DFT results

PET-OMat-S (machine-learned potential) gives YLu3Ni4Sb4 [P-43m] a modulus of rigidity (Hill average) of 64.11 GPa, a Hill-averaged Young's modulus of 155.8 GPa, a highest Γ-point phonon frequency of the simulation cell of 209.3 cm^-1, a ΔE_mix vs. F-43m YNiSb and F-43m LuNiSb of 1.466 meV per atom, a polycrystalline Poisson's ratio ν (Hill average) of 0.215 and a longitudinal sound speed in the polycrystalline material of 4.440 km/s.
PBEsol predicts that MgScRh [P-62m] has an electronic density of states near the Fermi level (within about 0.2 eV) of 0.628 states/eV per atom.
LDA gives CsYCdBr6 [P312] (remark: doubtful) a harmonic average of the effective mass of holes over crystal directions of 3.923 m0.
PBEsol predicts that 3R-silver aluminate has an atomic volume of 11.0 Å³ per atom. When AgAlO2 (P63/mmc) is measured, the volume is 11.09 Å³/atom (diffraction).